tetragonal AlPtRuTi (space group I-4m2, tetragonal); r2SCAN; volume per atom 14.4 A^3/atom
SnGe5Se5Te (space group P3m1); PET-MAD-S 1.6 (machine-learned potential); volume per atom 25.2 A^3/atom
hexagonal Ni₃Sn (space group P6₃/mmc, hexagonal); r2SCAN; volume per atom 12.6 A^3/atom; vs lab value: volume = 12.89 Å³/atom (diffraction)
hexagonal As₂Ba₃BiNa₃ (space group P-62m, hexagonal); r2SCAN; m_e* 0.21 m0
ZnNi5 (space group Cmmm); SevenNet-0 (machine-learned potential); bulk modulus K 204 GPa
orthorhombic Lu₂Pd₃Pt₃ (space group Pmmm, orthorhombic); SevenNet-l3i5 (machine-learned potential); bulk modulus K 161 GPa
Fe3Cu (space group P4/mmm), on the lattice of Fe3Ir; r2SCAN; electronic DOS in a window of about ±0.2 eV centered on the Fermi energy 0.865 states/eV per atom; mean Fermi speed 2.829 10⁵ m/s; spin polarisation near the Fermi level -68.51 %; largest on-site spin moment 2.954 μB
tetragonal F₂Ge₂O (space group P4₂/nmc, tetragonal); SevenNet-l3i5 (machine-learned potential) (remark: doubtful: it relaxed to a cell whose proportions differ from the given one's by over 8%); ΔH_f -1.70 eV per atom
tetragonal AgAlO₄Si (space group I-4, tetragonal); HSEsol; calculated E_g 3.92 eV
Bi3In3ZrTe8 (space group R-3m); PET-OMAD-S (machine-learned potential); elastic stiffness c44 35.55 GPa; Poisson's ratio (Voigt–Reuss–Hill average) 0.257; polycrystalline longitudinal sound velocity 2.972 km/s; v_t (polycrystal) 1.700 km/s; θ_D from elastic constants 175.2 K
triclinic C₆H₂Ga₂Cl₂O₄ (space group P-1, triclinic), +1.6% uniaxial strain along [100]; HSE06+D3; longest Cl–neighbour distance in the first coordination sphere 2.123 Å; ⟨ε_⊥⟩ -0.151 %
trigonal SSeW (space group P3m1, trigonal), +1.5% biaxial strain in the (0001) plane; GFN1-xTB (tight binding) (remark: doubtful: it relaxed to a cell whose proportions differ from the given one's by over 8%); m_e* 0.55 m0
full-Heusler ZrCo2Ga (space group Fm-3m), +2% biaxial strain in the (001) plane, other dimensions held; LDA; electronic DOS in a window of about ±0.2 eV centered on the Fermi energy 0.667 states/eV per atom; mean Fermi speed 2.614 10⁵ m/s; spin polarisation near the Fermi level 28.87 %; largest on-site spin moment 0.454 μB; magnetocrystalline anisotropy K per atom (K > 0 for an easy axis) -0.005 meV per atom; magnetocrystalline anisotropy energy per unit volume (positive values favor an easy axis) -0.057 MJ/m³
rhombohedral ordered Cd₀.₂₅Hg₀.₅Zn₀.₂₅Te (space group R3m, rhombohedral); vdW-DF2; elastic stiffness c44 9.48 GPa; Poisson's ratio (Voigt–Reuss–Hill average) 0.334; polycrystalline longitudinal sound velocity 2.686 km/s; v_t (polycrystal) 1.340 km/s; θ_D from elastic constants 132.6 K
Nb3CoBi (space group P21/m); PBEsol; ΔH_f 0.03 eV per atom
hexagonal CuGeTm (space group P6₃mc, hexagonal); HISS; total magnetic moment per atom 0.67 μB per atom
orthorhombic Cl₂OZn₂ (space group Fddd, orthorhombic), +1.5% uniaxial strain along [001], other dimensions held; LDA; m_e* 0.30 m0
SbP (space group C2/m), at 0.5 GPa; HSE06; electronic DOS in a window of about ±0.2 eV centered on the Fermi energy 0.168 states/eV per atom; mean Fermi speed 14.15 10⁵ m/s
tetragonal Fe₂NNiPt (space group P4/mmm, tetragonal), at 10 GPa; LDA; calculated E_g 0.00 eV
tetragonal AuCs₄O₂RbS (space group P4/mmm, tetragonal); SevenNet-0 (machine-learned potential); G_H 8.76 GPa; E_VRH 22.82 GPa; elastic stiffness c11 34.31 GPa; elastic stiffness c12 8.40 GPa; elastic stiffness c13 11.46 GPa; elastic stiffness c33 43.96 GPa
tetragonal BaLuMn₂O₆ (space group P4/mmm, tetragonal); MACE-MPA-0 (machine-learned potential); G_H 86.55 GPa; E_VRH 220.5 GPa; elastic stiffness c11 274.5 GPa; elastic stiffness c12 123.3 GPa; elastic stiffness c13 97.58 GPa; elastic stiffness c33 279.4 GPa
cubic RuY (space group Pm-3m, cubic), -0.75% uniaxial strain along [111]; PBEsol; volume per atom 18.8 A^3/atom
YSc3In2N6 (space group Amm2); rSCAN; ΔH_f -1.37 eV per atom
Cu2CdSiS4 (space group Pmn21); HSE12; calculated E_g 2.77 eV; vs lab value: band gap = 2.52 eV (powder, UV/Vis/NIR diffuse reflectance)